As measured, K3SbS4 (Cmc21) has a volume of 29.12 Å³/atom (diffraction).
Task: estimate the r²SCAN result for K3SbS4 (space group Cmc21).
Answer: volume 29.4 Å³ per atom